Within r2SCAN meta-GGA, cubic AlB3N4 (P-43m, No. 215) (+3% [111] uniaxial strain, lateral dimensions fixed) is found to have an energy relative to the unstrained cell of 12.79 meV/atom and a uniaxial stress, positive in tension of 19.32 GPa.
Within DFT (PBEsol), Heusler Co2MnGa (Fm-3m) is found to have a lowest optical phonon at the zone centre (negative if imaginary) of 233.4 cm⁻¹.
Within DFT (PBEsol), hexagonal CdAgBi (P6_3mc, No. 186) is found to have a density of states within about 0.2 eV of the Fermi level of 0.387 states/eV per atom.
tetragonal Mg4LaAg (P4/mmm, No. 123) was studied in AM05, where its volume equals 23 Å³/atom.
triclinic BaB2SiS6 (P1, No. 1) was studied in DFT (PBEsol) (remark: without LO-TO splitting), where its highest zone-center phonon frequency equals 704 cm-1.
Within DFT-LDA, Mg2Pb3S4Se (R3m) is found to have a computed smallest direct gap of 1.075 eV.
Within HSE06 hybrid DFT, monoclinic In4SiO8 (C2/m, No. 12) is found to have a lowest optical phonon at the zone centre (negative if imaginary) of -288.8 cm⁻¹.
tetragonal Sc2Zr2FeRuCo2 (I4mm, No. 107) ((001) in-plane biaxial strain of +2.4%, no out-of-plane cell relaxation) was studied in r2SCAN+rVV10, where its density of states within about 0.2 eV of the Fermi level equals 0.385 states/eV per atom, its energy relative to the unstrained cell equals 20.91 meV/atom and its mean in-plane stress, positive in tension equals 8.455 GPa.
Within r2SCAN+rVV10, rhombohedral InPbTe (R-3m, No. 166) (lattice fixed to that of InGeTe) is found to have a mean distance to the nearest neighbour of 2.746 Å and a mean distance from the Pb site to its 4 nearest neighbours of 2.777 Å.
In experiments on unstrained BeS (F-43m), the band gap is 5.5 eV. Within M06-SX, zinc-blende BeS (F-43m) (+2% uniaxial strain along [001]) is found to have a computed band gap of 4.1 eV.
Within r2SCAN+D3(BJ), triclinic AgAuN4Te2 (P-1, No. 2) (uniaxially strained by -0.75% along [010]) is found to have a lowest optical phonon at the zone centre (negative if imaginary) of 37.04 cm⁻¹.
In experiments on HZnOF (Pnma), a = 10.228, b = 3.112, c = 4.716 Å (diffraction, on the paper's own axes). Within HSE06 hybrid DFT, orthorhombic HZnOF (Pnma, No. 62) is found to have a lattice constant a of 10.35 Å, a lattice constant b of 3.148 Å, a lattice constant c of 4.704 Å, a density of 4.393 g/cm³ and a mean distance to the nearest neighbour of 1.460 Å.
Cu2AuIn2 (P3m1) was studied in r2SCAN meta-GGA, where its resistivity from phonons at 300 K (in the basal plane) equals 7.089 μΩ cm, its resistivity from phonons at 300 K (along c) equals 11.69 μΩ cm, its electron-phonon coupling constant λ equals 0.329 and its electrons' mean free path at 300 K equals 15.26 nm.
TbRu2B2 (I4/mmm) (-1% uniaxial strain along [110]) was studied in PBEsol+SOC, where its density of states within about 0.2 eV of the Fermi level equals 1.688 states/eV per atom, its largest spin moment on one atom equals 5.757 μB and its largest orbital moment on one atom, in size equals 1.481 μB.
Within PET-OMat-S (machine-learned potential), tetragonal NbNi2Si2 (I4/mmm, No. 139) is found to have a bulk modulus of 190 GPa.
triclinic MgP4O8 (P-1, No. 2) was studied in r2SCAN+D3(BJ)-ATM, where its volume equals 13 Å³/atom.
orthorhombic KGaH2 (Cmcm, No. 63) was studied in DFT (PBEsol), where its computed smallest direct gap equals 1.206 eV.
Within DFT (PBEsol), rhombohedral Al2BiSe (R-3m, No. 166) is found to have a volume of 22 Å³/atom.
tetragonal LaYV2O8 (I-4m2, No. 119) (6 GPa) was studied in r2SCAN meta-GGA, where its volume equals 14 Å³/atom.
Within r2SCAN meta-GGA, AsTaO4 (I41/a) is found to have a density of 7.933 g/cm³, a mean distance to the nearest neighbour of 1.946 Å, a lattice constant a of 5.028 Å, a lattice constant c of 10.59 Å and a mean distance from the As site to its 8 nearest neighbours of 2.262 Å.
tetragonal ScRh2PtB (P4/mmm, No. 123) was studied in MS0, where its density of states within about 0.2 eV of the Fermi level equals 0.058 states/eV per atom.
monoclinic Au2Al2Se3Te (C2, No. 5) (2 GPa) was studied in DFT (PBEsol) (remark: doubtful: it relaxed to a cell whose proportions differ from the given one's by over 8%; without LO-TO splitting), where its highest zone-center phonon frequency equals 371 cm-1.
Within HSE06 hybrid DFT, orthorhombic InAl3P3As (Amm2, No. 38) is found to have a computed band gap of 2.0 eV.
Within r2SCAN meta-GGA, cubic VSi (P2_13, No. 198) (remark: without LO-TO splitting) is found to have a highest zone-center phonon frequency of 474 cm-1.